A 2D sheet of Sb<sub>2</sub>S<sub>2</sub>Te (bilayer, parallel stacking, S over Sb) was studied in PBEsol, where its ionization potential (IP) equals 5.75 eV.

Within PBEsol, HfTiPd<sub>6</sub> (P4/mmm, No. 123) (superlattice with 2/2 periodicity) is found to have a heat of formation of -0.78 eV/atom.

Within PET-MAD-S 1.6 (machine-learned potential), Mo<sub>4</sub>AlRuN<sub>2</sub> (P-6m2, No. 187) (superlattice with 2/2 periodicity) is found to have a volume per atom of 12.5 Å3/atom.

Within PBEsol, CsRbMgCdSb<sub>2</sub> (Pmm2, No. 25) (superlattice with 1/1 periodicity) is found to have a G<sub>Hill</sub> of 11.94 GPa, a Hill-averaged Young's modulus of 29.86 GPa, a maximum phonon frequency at Γ (simulation cell) of 229.1 cm^-1, a ν<sub>VRH</sub> of 0.251, a longitudinal sound velocity v<sub>l</sub> (polycrystalline) of 2.726 km s⁻¹ and a transverse elastic wave velocity in the polycrystal of 1.573 km s⁻¹.

Nb2Co2SiGe (P21/m) (2 + 2 superlattice) was studied in PBEsol, where its average DOS within approximately ±0.4 eV of the Fermi level equals 0.577 states/eV per atom.

rock-salt InAs (Fm-3m) was studied in PBEsol, where its average DOS within approximately ±0.4 eV of the Fermi level equals 0.523 states/eV per atom, its G<sub>Hill</sub> equals 28.42 GPa, its Hill-averaged Young's modulus equals 75.37 GPa, its C11 equals 151.8 GPa, its C12 equals 32.48 GPa and its C44 equals 16.42 GPa. As measured, InAs (F-43m) has a shear modulus of 29.5 GPa (isotropic average of measured elastic constants) and a Young's modulus of 74 GPa.

MoWN<sub>4</sub> (P-6m2, No. 187) (superlattice with 2/2 periodicity) was studied in PET-OMAD-S (machine-learned potential), where its volume per atom equals 9.4 Å3/atom.

Within PBEsol, TlInSb<sub>4</sub> (P6/mmm, No. 191) (superlattice with 1/1 periodicity) is found to have a volume per atom of 27.4 Å3/atom.

CoMoAs2 (P63/mmc) was studied in rSCAN, where its average DOS within approximately ±0.4 eV of the Fermi level equals 0.442 states/eV per atom.

Ga<sub>2</sub>BiAs (P-4m2, No. 115) was studied in HSE06 (remark: doubtful: it includes the strain energy of another functional's geometry), where its heat of formation equals -0.19 eV/atom.

Within r2SCAN, TiPtPdAu (I-4m2) is found to have an average DOS within approximately ±0.4 eV of the Fermi level of 0.424 states/eV per atom.

Pd<sub>2</sub>AlCu (P4/mmm, No. 123) (superlattice with 1/1 periodicity) was studied in SevenNet-0 (machine-learned potential), where its volume per atom equals 13.9 Å3/atom.

Ba<sub>2</sub>CPNI<sub>2</sub> (Cm, No. 8) was studied in TASK, where its median energy of optical excitations equals 8.210 eV.

Within PBEsol, RuCoCuAl (P4mm, No. 99) is found to have a heat of formation of -0.07 eV/atom.

In2Ga2AsPSb2 (P2) (2 + 2 superlattice) was studied in r2SCAN, where its ρ equals 5.342 g/cm³, its ⟨d<sub>NN</sub>⟩ equals 2.550 angstrom, its cell length a equals 6.098 angstrom, its unit-cell edge length b equals 6.064 angstrom, its length of lattice vector c equals 12.08 angstrom and its lattice angle β of the conventional cell equals 90.00 degrees.

Hf<sub>2</sub>Cu<sub>3</sub> (P4/nmm, No. 129) was studied in vdW-DF2, where its theoretical bandgap equals 0.00 eV.

Cs<sub>4</sub>Cd<sub>4</sub>P<sub>2</sub>BiSb (P4mm, No. 99) (superlattice with 2/2 periodicity) was studied in r2SCAN, where its heat of formation equals -0.43 eV/atom.

SrAlBi<sub>2</sub> (P4/mmm, No. 123) was studied in HSE06, where its average DOS within approximately ±0.4 eV of the Fermi level equals 0.354 states/eV per atom.

Within r2SCAN, LaCePt8 (P4/nmm) (2 + 2 superlattice) is found to have a heat of formation of -0.61 eV/atom.

Within PET-OMat-S (machine-learned potential), Sc<sub>8</sub>FeRuCo<sub>2</sub> (P2<sub>1</sub>2<sub>1</sub>2, No. 18) (superlattice with 2/2 periodicity) is found to have a G<sub>Hill</sub> of 19.53 GPa, a Hill-averaged Young's modulus of 54.36 GPa, a ν<sub>VRH</sub> of 0.392, a longitudinal sound velocity v<sub>l</sub> (polycrystalline) of 4.876 km s⁻¹, a transverse elastic wave velocity in the polycrystal of 2.058 km s⁻¹ and a Debye characteristic temperature from elastic data of 259.4 K.

Mg<sub>3</sub>Cd<sub>3</sub>S<sub>2</sub>Te<sub>4</sub> (Cm, No. 8) was studied in HSE06, where its volume per atom equals 30.4 Å3/atom.

HfCu (P4/nmm, No. 129) was studied in HSE06, where its average DOS within approximately ±0.4 eV of the Fermi level equals 0.433 states/eV per atom.

Within PBEsol, La<sub>2</sub>AgAuIn<sub>6</sub> (P4mm, No. 99) (superlattice with 2/2 periodicity) is found to have a volume per atom of 24.8 Å3/atom.

Within r2SCAN+D3(BJ), Mg<sub>2</sub>Ag<sub>2</sub>AsP (P4mm, No. 99) (superlattice with 3/3 periodicity) is found to have a volume per atom of 17.9 Å3/atom.